DFT results

TiO2-II | GFN1-xTB (tight binding) | volume 9.2 Å³/atom; vs lab value: TiO2 (P42/mnm): volume 10.38 Å³/atom (diffraction)
Zn2SnSe4 (#111) | DFT-HSE06 | formation energy -0.65 eV/atom
BaPtAs2 (#10) | MS2 | density of states within about 0.2 eV of the Fermi level 0.122 states/eV per atom
AgBiS (Pnma) | DFT-HSE06 | theoretical band gap 0.60 eV
TaNb2W3C3 (P3m1) | DFT-HSE06 (remark: doubtful: it includes the strain energy of another functional's geometry) | formation energy -0.38 eV/atom
CsAgHfF6 (#149) | DFT-HSE06 | mean electron effective mass 0.69 m_e
Zn7S4TeSe2 (#8) | DFT-PBEsol | mean electron effective mass 0.13 m_e
Zr3Mn3Co3Si2Ge (#44) | MACE-MPA-0 (machine-learned potential) | bulk modulus 159 GPa
WAlO4 (C2/m), -1% biaxial strain in the (010) plane | DD-r²SCANH | theoretical band gap 2.87 eV
BaSrAgAuO4 (#2) | r²SCAN+D4 | mean electron effective mass 0.44 m_e
HfSn2SSe5 (#156) | DFT (LDA) | theoretical smallest direct gap 0.876 eV
MgRh2NiC (P4/mmm) | PBEsol+SOC | density of states within about 0.2 eV of the Fermi level 0.279 states/eV per atom